SnO2 (Ibam) / MACE-MPA-0 (machine-learned potential) / volume: 18 Å³ per atom [expt.: SnO2 (P42/mnm): volume 11.92 Å³/atom (diffraction)]
TaZnGaGe (I-4m2) / DFT-HSE06 / volume: 16 Å³ per atom
La3ScO (Pm-3m) / DFT-r2SCAN / volume: 27 Å³ per atom
AlB5N6 (R3) / PET-OMAD-S (machine-learned potential) / volume: 7 Å³ per atom